Calculated properties

Q: What does GGA-PBE give for TiO2-II (001) (Pbcn, orthorhombic) (7.4 Å thick layer)?
A: The E_vac − E_VBM is 6.63 eV.
When TiO2 (P42/mnm) is measured, the ionisation energy is 7.36 eV (single crystal, (001) face, photoelectron spectroscopy).

Q: What does GGA-PBEsol give for a (110) surface slab of InP (thickness ≈ 10 Å, Sb substituted for the outermost P)?
A: The E_vac − E_VBM is 4.26 eV.

Task: estimate the r²SCAN result for the (11-20) surface of CdBe4S3Se2 (R3m) (7.2 Å film).
Answer: E_vac − E_VBM 6.28 eV

Task: estimate the rVV10 result for a 2D sheet of ScSbSeTe2 (R3m, rhombohedral) (2-layer) (remark: doubtful).
Answer: E_vac − E_VBM 4.46 eV

Q: What does GGA-PBE give for SnGe2Te3 (010) (Cm, monoclinic) (6.5 Å thick layer)?
A: The E_vac − E_VBM is 4.81 eV.

Task: estimate the DFT-LDA result for ordered InP0.4As0.4Sb0.2 (100) (I-4m2, tetragonal) (6.4 Å thick layer).
Answer: E_vac − E_VBM 4.89 eV

Q: What does r²SCAN give for the (11-20) surface of GaAlNP (R3m) (5.1 Å film)?
A: The E_vac − E_VBM is 4.63 eV.

Q: What does optB88-vdW give for a sheet of Ge2SSe (Pmc21) (3 layers) (remark: doubtful)?
A: The E_vac − E_VBM is 4.89 eV.
In the lab, Ge2SSe (alloy, Pnma) shows an ionisation energy of 5.6 eV (XPS).

Task: estimate the vdW-DF result for β-Si3N4 (0001) (5.9 Å thick layer).
Answer: E_vac − E_VBM 6.17 eV

Q: What does optB88-vdW give for a sheet of HfZrS4 (P2/m) (1 layer)?
A: The E_vac − E_VBM is 6.81 eV.

Task: estimate the GGA-PBE result for a 2D sheet of BiSc3Se2Te4 (remark: doubtful).
Answer: E_vac − E_VBM 5.71 eV

Q: What does HSEsol give for a (101) surface slab of Bi2O2Te (thickness: approx. 8 Å, indexing: ordered cell, substitution: Sb for outermost Bi)?
A: The E_vac − E_VBM is 5.20 eV.

Task: estimate the GGA-PBE result for ordered Ge0.5Si0.5O2 (001) (P21, monoclinic) (14.3 Å thick layer).
Answer: E_vac − E_VBM 8.07 eV

Q: What does HSE06@PBE give for α-cristobalite SiO2 (001) (5.3 Å thick layer)?
A: The E_vac − E_VBM is 8.98 eV.
When SiO2 (amorphous) is measured, the ionisation energy is 9.4 eV.

Q: What does HSEsol give for Sn2Sb2Te5 (010) (Cm, monoclinic) (6.2 Å thick layer)?
A: The E_vac − E_VBM is 4.59 eV.

Task: estimate the r²SCAN result for rhombohedral GeTe (11-20) (4.2 Å thick layer).
Answer: E_vac − E_VBM 4.76 eV

Task: estimate the HSE03 result for alpha-Mg3Bi2 (11-20) (P-3m1, trigonal) (4.7 Å thick layer).
Answer: E_vac − E_VBM 4.70 eV

Q: What does GGA-PBEsol give for ordered Cd0.75Hg0.25Te (010) (Cm, monoclinic) (9.2 Å thick layer)?
A: The E_vac − E_VBM is 5.31 eV.

Task: estimate the GGA-PBE result for β-Y2Si2O7 (110) (10.8 Å thick layer).
Answer: E_vac − E_VBM 6.31 eV

Task: estimate the PBE+D3 result for a 2D sheet of brucite MgH2O2 (P-3m1, trigonal) (1 monolayer).
Answer: E_vac − E_VBM 4.59 eV

Task: estimate the GGA-PBEsol result for PbSnSe2 (11-20) (R-3m, rhombohedral) (8.5 Å thick layer).
Answer: E_vac − E_VBM 4.58 eV

Q: What does HSE06@PBE give for a sheet of In2SeS (R3m) (4 layers) (remark: doubtful)?
A: The E_vac − E_VBM is 6.30 eV.

Q: What does r²SCAN give for the (001) surface of In2MoO6 (P42/mnm) (9.6 Å film)?
A: The E_vac − E_VBM is 5.06 eV.

Task: estimate the GGA-PBEsol result for B4N3P (010) (Cm, monoclinic) (5.2 Å thick layer).
Answer: E_vac − E_VBM 5.61 eV